perovskite MgGeO3 (space group Pnma), +3% uniaxial strain along [001] by PBEsol => calculated band gap 2.88 eV; vs experiment: unstrained MgGeO3 (Pbca): optical gap 5.68 eV (polycrystal, 295 K, diffuse reflectance)
Ge4Si5C3 (space group P3m1), P = 4 GPa by PBE => calculated band gap 0.00 eV
ordered WS1.75Se0.25 (space group Pm), -2.4% equibiaxial strain in (001) by GW (G0W0 from PBE) => calculated band gap 1.30 eV
wurtzite ZnS (space group P63mc) by GW (G0W0 from PBE) => calculated band gap 3.21 eV; vs experiment: band gap 3.87 eV
ordered AuAl1.25Ga0.75 (space group P-42m) by PBEsol => calculated band gap 0.00 eV
orthorhombic Ba2SiO4 by PBEsol => calculated band gap 4.89 eV
ordered NaAuTe0.5Se0.5 (space group Amm2), fixed Ag2Au2TeSe cell by PBE => calculated band gap 0.00 eV
AlYO3 (space group R-3c) by PBE0@PBE => calculated band gap 7.77 eV
AlIn3Sc2N6 (space group P2/m) by vdW-DF => calculated band gap 0.81 eV
Fe2BaSe3 (space group Cmcm) by PBEsol => calculated band gap 0.00 eV; vs experiment: Fe2BaSe3 (Pnma): band gap 0.25 eV (single crystal, 300 K, optical conductivity onset from reflectivity)
TiO2 (space group P3121) by GFN1-xTB (tight binding) => calculated band gap 3.13 eV; vs experiment: TiO2 (anatase, I41/amd): band gap 3.28 eV (commercial powder, 9 m2/g)
IrFe (space group R-3m), +3% equibiaxial strain in (0001) by PBE => calculated band gap 0.00 eV
vacancy-ordered double perovskite HfCs2I6 by PBEsol => calculated band gap 2.02 eV
zinc-blende AlAs (space group F-43m) by RPBE => calculated band gap 1.60 eV; vs experiment: band gap 2.16 eV (298 K)
ordered Hf0.75Zr0.25S2 (space group C2/m), +1.5% equibiaxial strain in (100) by vdW-DF-C09 => calculated band gap 0.75 eV
GeSi3O8 (space group C2/m) by PBE0 => calculated band gap 6.33 eV